Simulation summary

DFT-r2SCAN run on BiSbTe (Pnma, orthorhombic) finished: lattice parameter a = 8.569 angstrom, b-axis length = 4.269 angstrom, length of lattice vector c = 11.39 angstrom
DFT-r2SCAN run on L12 Fe3Ga finished: lattice parameter a = 3.642 angstrom, ρ = 8.156 g/cm^3, average distance from each atom to its closest neighbor = 2.575 angstrom, avg. distance from Ga to its 12 NNs = 2.575 angstrom; vs measured: a = 3.679 Å (diffraction)